DFT results

At the DFT (PBEsol) level, the (11-20) surface plane of 3R-copper indium oxide (film thickness 9.9 Å) shows a conduction band minimum below the vacuum level of 4.35 eV.

At the r2SCAN meta-GGA level, the (010) surface plane of CuAl3 (C2/m) (film thickness 4.2 Å) shows a work function Φ of 4.47 eV.

According to DFT (PBE), the (11-20) surface plane of ZnFeTe2 (P-3m1) (film thickness 10.4 Å) (remark: doubtful: it includes the strain energy of another functional's geometry) has a surface energy of 0.43 J m-2.

According to HSE06@PBE, WSTe (P-3m1) has a calculated bandgap of 0.66 eV.

According to DFT (PBEsol), a free-standing 2D crystal of InGaSeTe (R3m) (1-layer slab) (remark: doubtful) has a conduction band minimum below the vacuum level of 4.22 eV.

According to MACE-MPA-0 (machine-learned potential), Co2Pd2Ag5Sn3 (P3m1) has a shear modulus (VRH average) of 14.60 GPa, an E_Hill of 41.57 GPa, a c11 of 151.3 GPa, a c12 of 83.60 GPa, a c13 of 59.99 GPa and a c33 of 123.8 GPa.

At the PBE+D3(BJ) level, a free-standing 2D crystal of BiSbSeTe2 (R3m) (layer count 3) shows an energy of cleavage of 0.45 J m-2.

At the LAK level, a neutral missing manganese atom (v_Mn) in TiMnO3 (R3c) (40-atom cell, chemical potentials of the pure elements) (remark: doubtful: it includes the strain energy of another functional's geometry) shows a defect formation energy of 2.76 eV.

In the lab, ScAlO3 (perovskite, Pnma) shows a density of 4.28 g/cm³. At the DFT (PBEsol) level, scandium aluminate (ScAlO3) (R3c) shows a unit-cell parameter a of 5.070 Å, a c-axis length of 13.14 Å, a D_calc of 4.085 g/cm3, a mean distance to the closest neighbouring atom of 1.913 Å and an average distance d_avg from Sc to the 6 nearest atoms of 2.126 Å.

According to DFT (PBEsol), Zn substituting for Cd in CdSnAs2 (R-3m) (1 in 7) has a ΔE_sub of 0.12 eV.

Measurements on undoped SiC (4H, P63mc) find a band gap of 3.2 eV (scanning tunnelling spectroscopy). According to LAK, B substituting for C (site 1 of 2) in 4H-SiC (P63mc) (1 in 16) has a calculated widest band gap in the vicinity of the Fermi level of 2.235 eV and a calculated HOMO-LUMO energy gap ΔE_HL of 0.000 eV.

According to PET-OMat-S (machine-learned potential), lithium on the manganese site (Li_Mn) (next to 2 Mn and 6 Te) in Mn3PdTe4 (C2/m) (site fraction 1/12) has a ΔE_sub of -1.48 eV.